{"compound": "MoTa₂N₃", "space_group": "No. 174", "method": "GGA-PBEsol", "remark": "without LO-TO splitting", "highest zone-center phonon [cm-1]": 673}
{"compound": "graphite (carbon)", "space_group": "No. 194", "system": "+0.5% equibiaxial strain in (0001)", "measured": "unstrained C (graphite, P63/mmc): bulk modulus = 34 GPa (crystalline graphite)", "method": "rev-vdW-DF2", "bulk modulus [GPa]": 153}
{"compound": "rocksalt zirconium carbide", "system": "pressure: 1.5 GPa", "measured": "ZrC (cubic, Fm-3m) at ambient pressure: density = 6.73 g/cm³ (293 K); ZrC (fcc, Fm-3m) at ambient pressure: a = 4.68 Å", "method": "GGA-PBEsol", "lattice constant a [Å]": 4.662, "density [g/cm³]": 6.768, "mean distance to the nearest neighbour [Å]": 2.331, "shortest distance from C to its first shell of neighbours [Å]": 2.331, "longest distance from C to its first shell of neighbours [Å]": 2.331, "change in volume [%]": -0.622}
{"compound": "BN", "space_group": "F-43m", "method": "GFN1-xTB (tight binding)", "electron effective mass [m_e]": 0.92}
{"compound": "B20 AlPt", "method": "GGA-PBEsol", "remark": "without LO-TO splitting", "highest zone-center phonon [cm-1]": 347}
{"compound": "potassium calcium fluoride fluoroperovskite", "space_group": "No. 221", "method": "GGA-PBE", "electron effective mass [m_e]": 0.57}
{"compound": "wurtzite CdSe", "space_group": "P63mc", "system": "at 4 GPa", "measured": "CdSe (P63mc) at ambient pressure: C13 = 38.9 GPa, Poisson's ratio = 0.37, longitudinal speed of sound = 3.86 km/s (single crystal, 300 K, piezoelectrically active mode), transverse speed of sound = 1.54 km/s (300 K); CdSe (hexagonal, P63mc) at ambient pressure: C33 = 83.6 GPa (single crystal, constant electric field), C44 = 13.4 GPa (single crystal, 298 K)", "method": "GGA-PBEsol", "elastic constant C13 [GPa]": 57.87, "elastic constant C33 [GPa]": 98.92, "elastic constant C44 [GPa]": 10.22, "Poisson's ratio (Hill average)": 0.422, "longitudinal speed of sound in a polycrystal [km/s]": 3.780, "transverse speed of sound in a polycrystal [km/s]": 1.386}
{"compound": "Heusler SnPd₂Sc", "method": "GGA-PBEsol", "elastic constant C44 [GPa]": 68.05, "Poisson's ratio (Hill average)": 0.385}
{"compound": "3C-silicon carbide", "space_group": "No. 216", "system": "-2.4% equibiaxial strain in (001)", "measured": "unstrained SiC (3C, F-43m): smallest direct gap = 5.8 eV (X5v-X1c critical point transition, assigned with band calculation, reflectivity)", "method": "HSE06@PBE", "calculated smallest direct gap [eV]": 5.757}
{"compound": "zincblende lithium bromide", "measured": "LiBr (NaCl structure, Fm-3m): band gap = 7.95 eV", "method": "PBE0", "calculated band gap [eV]": 6.7}
{"compound": "Pb₃CaSe₄", "space_group": "No. 221", "method": "GGA-PBEsol", "remark": "doubtful: the gap is so narrow that the bands may be inverted", "hole mass (harmonic mean over directions) [m_e]": 0.093}
{"compound": "cubic boron arsenide", "space_group": "No. 216", "system": "+1.2% equibiaxial strain in (110)", "measured": "unstrained BAs (cubic, F-43m): Young's modulus = 388 GPa (single crystal), Poisson's ratio = 0.22; unstrained BAs (zinc blende, F-43m): shear modulus = 128 GPa (single crystal, from measured elastic constants)", "method": "GGA-PBEsol", "shear modulus (Hill average) [GPa]": 124.0, "Young's modulus (Hill average) [GPa]": 281.9, "energy relative to the unstrained cell [meV/atom]": 4.208, "mean in-plane stress, positive in tension [GPa]": 4.123, "Poisson's ratio (Hill average)": 0.137}
{"compound": "α-GeTe", "space_group": "R3m", "measured": "GeTe (Fm-3m): volume = 26.81 Å³/atom (diffraction)", "method": "PET-OMAD-S (machine-learned potential)", "volume [Å³/atom]": 26}
{"compound": "B3N2As", "space_group": "I-4m2", "system": "-2% uniaxial strain along [100]", "method": "PET-MAD-S 1.6+D3(BJ) (machine-learned potential)", "mean lattice thermal conductivity at 300 K [W/(m K)]": 42.78, "lattice thermal conductivity across the c axis at 300 K [W/(m K)]": 54.27, "mean lattice thermal conductivity at 300 K with a single isotope of each element [W/(m K)]": 44.43}
{"compound": "Mg2TeSe", "space_group": "Cm", "method": "GGA-PBEsol", "formation energy [eV/atom]": -1.0}
{"compound": "bcc tantalum", "system": "-1% equibiaxial strain in (001)", "method": "CHGNet 0.3.0 (machine-learned potential)", "energy relative to the unstrained cell [meV/atom]": 1.284, "mean in-plane stress, positive in tension [GPa]": -1.142}